DFT results

r2SCAN+U gives V5MnO6 (space group Pmm2, No. 25) a largest atomic moment of 4.15 μB, a magnetisation of 0.00 T and a lead of parallel spins over the best other order of -275 meV per magnetic atom.

HSE06+D3 gives demicheleite-(Cl) (BiSCl) (space group Pnma) a volume of 24 Å³ per atom. Experimentally, BiSCl (Pnma) has a volume of 25.79 Å³/atom (diffraction).

r²SCAN gives Li4K2Te3 (space group Pnma, No. 62) a volume of 28 Å³ per atom.

r2SCAN+D3 predicts that NbCI (space group Pmmn, No. 59) has a density of 5.59 g/cm³ and a states at Fermi level of 0.01 per eV per atom.

GGA-PBE predicts that skutterudite NiP3 has a volume of 15 Å³ per atom. As measured, it has a volume of 14.92 Å³/atom (diffraction).

r²SCAN gives Be4MoO3N2 (space group Pmn21) a density of 4.39 g/cm³ and a cohesive energy of 5.96 eV/atom.

HSE06+D3 gives Th2KS4Cl (space group I4/mcm, No. 140) a theoretical band gap of 2.0 eV.

GGA-PBEsol predicts that Ga2Rh3La (space group P6/mmm, No. 191) has a magnetic moment of 0.0 μB per atom.

r²SCAN gives MoWV (111) (space group Fmm2, No. 42) a surface energy of 3.5 J/m².

r²SCAN gives LiOsWO6 (space group P-31c) a magnetic moment of 0.0 μB per atom.

r²SCAN predicts that LiCH3 (space group I-43m, No. 217) has a shear modulus of 11.4 GPa and a Young's modulus of 28 GPa.

r2SCAN+rVV10 predicts that VCsH3 (space group P63/mmc, No. 194) has a largest atomic moment of 1.68 μB, a magnetisation of 0.00 T and a lead of parallel spins over the best other order of -304 meV per magnetic atom.